crystal	symmetry	system	method	mean atomic volume [Å³/atom]	expt.
CaAlCl6	Fm-3m	-	DFT (LDA)	29.5	-
trigonal Al1 As4 Ga5 Sb2	P3m1	+1.2% biaxial strain parallel to (0001)	N12	24.9	-
monoclinic As1 Ga4 N1 P2	Cm	uniaxial strain ∥ [001]: +3%	GFN1-xTB (tight binding)	20.6	-
orthorhombic Cd1 Sb2 Sn1	Fdd2	-	PET-OMat-S (machine-learned potential)	36.3	-
cubic Ba2 Cd1 O6 U1	Fm-3m	-	MACE-MPA-0 (machine-learned potential)	16.8	-
hexagonal Ga1 P2 Zr6	P-62m	-	r2SCAN+SOC	19.4	-
hexagonal Ge1 N2 Ti3	P63/mmc	-	DFT (r2SCAN)	11.6	-
C2H8Cl2N4S2Zn	P-1	-	rVV10	13.0	-
Ca2RuO4	Cmce	at 4 GPa	DFT (r2SCAN)	12.2	Ca2RuO4 (Pbca) at ambient pressure: volume 12.69 Å³/atom (diffraction)
orthorhombic Ni1 Rh1 V2	Cmcm	uniaxial strain ∥ [100]: +3%	DFT-PBEsol	12.5	-
monoclinic Nb2 Se3	P21/m	+1.2% biaxial strain parallel to (100)	PBEsol+D3(BJ)-ATM	19.1	unstrained Nb2 Se3 (P21/m): volume 20.02 Å³/atom (diffraction)
orthorhombic Co2 Ta3 V1	Fmm2	uniaxial strain ∥ [001]: +1.5%	optPBE-vdW	15.0	-
TiS2	Pa-3	-	r2SCAN+D3(BJ)	17.7	TiS2 (C2/m): volume 39.12 Å³/atom (diffraction)
Mg7SnO8	R-3m	-	DFT (r2SCAN)	10.0	-
La2Cu2O5	Pbam	-1.2% biaxial strain in the (001) plane	MACE-MPA-0 (machine-learned potential)	12.4	unstrained La2Cu2O5 (Pbam): volume 12.44 Å³/atom (10 K, diffraction)
YSi2	Fm-3m	-	DFT (LDA)	22.4	YSi2 (P6/mmm): volume 17.53 Å³/atom (diffraction)
cubic Fe5 Hf1	F-43m	+1% biaxial strain parallel to (001)	DFT (r2SCAN)	13.5	-
tetragonal Te3 Ti1	P4/mmm	+1% biaxial strain parallel to (110)	DFT (r2SCAN)	29.4	-
CaLaNi2Si4	Amm2	-	DFT (r2SCAN)	17.4	-
monoclinic CH7N7O4	Pc	under 3 GPa pressure	r2SCAN+D3(BJ)-ATM	8.0	CH7N7O4 (Pc) at ambient pressure: volume 9.59 Å³/atom (293 K, diffraction)
rhombohedral Br6 Ga1 Ti1	R-3	-	DFT (LDA)	24.7	-
rhombohedral Bi2 Ga1 Sb1 Se6	R3m	-	r2SCAN+D3(BJ)	26.6	-
rhombohedral Bi2 Na4 Zn1	R-3m	-	hybrid DFT (HSE06)	34.4	-
L10 VRh	-	uniaxial strain ∥ [100]: +1%	DFT (r2SCAN)	13.5	unstrained VRh (P4/mmm): volume 13.58 Å³/atom (diffraction)